With DFT-r2SCAN, we obtain for potassium thiogallate [#140] a length of lattice vector a of 7.722 angstrom, a cell length c of 6.234 angstrom, a density of 3.090 g/cm³, a mean nearest-neighbor separation of 2.510 angstrom and a K–neighbour distance averaged over the 10 closest atoms of 3.269 angstrom. Calculations on ε-indium monoselenide with HSE06+D3 yield a length of lattice vector a of 4.029 angstrom, a cell length c of 17.11 angstrom, a density of 5.352 g/cm³, a mean nearest-neighbor separation of 2.640 angstrom, a d_min(Se–first shell) of 2.639 angstrom and a longest Se–neighbour distance in the first coordination sphere of 2.640 angstrom. In the lab, it shows a = 4.005, c = 16.64 Å (X-ray diffraction). In the lab, InSe (phase not stated) shows a density of 5.55 g/cm³. Calculations on GaInS3 [#36] (under uniaxial strain of -3% in the [100] direction) with r2SCAN+D3(BJ) yield a length of lattice vector a of 3.649 angstrom, a b-axis length of 19.48 angstrom, a cell length c of 6.191 angstrom, a density of 4.237 g/cm³, a mean nearest-neighbor separation of 2.320 angstrom and a d_min(S–first shell) of 2.230 angstrom. In the lab, GaInS3 (Cmc21) shows a = 3.811, b = 19.06, c = 6.194 Å (on the paper's own axes). With HSE06+D3, we obtain for nitrogen [#194] (at a pressure of 1.5 GPa) a length of lattice vector a of 3.405 angstrom, a density of 1.316 g/cm³ and a mean nearest-neighbor separation of 1.102 angstrom. When N2 (hexagonal, P63/mmc) at ambient pressure is measured, the density is 0.987 g/cm³ (40 K, X-ray). When N2 (β, P63/mmc) at ambient pressure is measured, a = 4.03, c = 6.57 Å. Calculations on calcium titanate-type magnesium aluminate with DFT-HSE06 yield a length of lattice vector a of 2.772 angstrom, a b-axis length of 9.158 angstrom, a cell length c of 9.359 angstrom, a density of 3.977 g/cm³, a mean nearest-neighbor separation of 1.897 angstrom and an Al–neighbour distance averaged over the 6 closest atoms of 1.916 angstrom. Experimentally, MgAl2O4 (Cmcm) has a = 2.79, b = 9.213, c = 9.397 Å (single crystal, single-crystal X-ray diffraction, on the paper's own axes). Experimentally, MgAl2O4 (spinel, Fd-3m) has a density of 3.58 g/cm³. With DFT-r2SCAN, we obtain for CuCo7 [#225] a length of lattice vector a of 7.038 angstrom, a density of 9.071 g/cm³ and a mean nearest-neighbor separation of 2.488 angstrom. Calculations on ZnMg3Ca [#107] with DFT-r2SCAN yield a length of lattice vector a of 4.360 angstrom, a cell length c of 13.12 angstrom, a density of 2.376 g/cm³ and a mean nearest-neighbor separation of 2.841 angstrom. With DFT-HSE06, we obtain for InGa2Al2As5 [I-4m2] a length of lattice vector a of 4.074 angstrom, a cell length c of 28.90 angstrom, a density of 4.727 g/cm³, a mean nearest-neighbor separation of 2.483 angstrom, a d_min(Ga–first shell) of 2.467 angstrom and a longest Ga–neighbour distance in the first coordination sphere of 2.478 angstrom. Calculations on magnesium selenide [#160] (under uniaxial strain of +1% in the [1-100] direction) with DFT-r2SCAN yield a length of lattice vector a of 4.243 angstrom, a cell length c of 30.67 angstrom, a density of 3.251 g/cm³, a mean nearest-neighbor separation of 2.576 angstrom, a d_min(Se–first shell) of 2.575 angstrom and a longest Se–neighbour distance in the first coordination sphere of 2.584 angstrom. Measurements on unstrained MgSe (cubic) find a density of 4.2 g/cm³. With HSE06+D3, we obtain for CNH6F [#160] a length of lattice vector a of 4.368 angstrom, a density of 1.154 g/cm³, a mean nearest-neighbor separation of 1.126 angstrom, a d_min(F–first shell) of 1.594 angstrom and a longest F–neighbour distance in the first coordination sphere of 1.594 angstrom. With DFT-r2SCAN, we obtain for AgCuCdSnSeS3 [P1] (-1.5% biaxial strain in the (010) plane) a length of lattice vector a of 5.554 angstrom, a b-axis length of 5.751 angstrom, a cell length c of 7.005 angstrom, a density of 5.144 g/cm³, a mean nearest-neighbor separation of 2.393 angstrom and a d_min(Sn–first shell) of 2.436 angstrom. Calculations on ZrO2 [P42/nmc] (-2% uniaxial strain along [001]) with DFT-r2SCAN yield a length of lattice vector a of 3.609 angstrom, a cell length c of 5.123 angstrom, a density of 6.132 g/cm³, a mean nearest-neighbor separation of 2.082 angstrom, a d_min(O–first shell) of 2.082 angstrom and a longest O–neighbour distance in the first coordination sphere of 2.082 angstrom. When unstrained ZrO2 (tetragonal, P42/nmc) is measured, a = 5.11 Å (face-centred fluorite-type cell) and the density is 6.1 g/cm³. Calculations on ZnK2Te2 [#72] with DFT-HSE06 yield a length of lattice vector a of 7.342 angstrom, a b-axis length of 14.12 angstrom, a cell length c of 6.988 angstrom, a density of 3.658 g/cm³ and a mean nearest-neighbor separation of 3.036 angstrom. With DFT-r2SCAN, we obtain for Ga2Co3Sr [#191] a length of lattice vector a of 5.451 angstrom, a cell length c of 3.778 angstrom, a density of 6.899 g/cm³, a mean nearest-neighbor separation of 2.573 angstrom and a Ga–neighbour distance averaged over the 6 closest atoms of 2.458 angstrom. Calculations on LiNaTe [#216] with DFT-r2SCAN yield a length of lattice vector a of 6.937 angstrom, a density of 3.135 g/cm³ and a mean nearest-neighbor separation of 3.004 angstrom. With DFT-r2SCAN, we obtain for CuSrBa [#107] a length of lattice vector a of 3.917 angstrom, a cell length c of 14.69 angstrom, a density of 4.250 g/cm³ and a mean nearest-neighbor separation of 3.308 angstrom.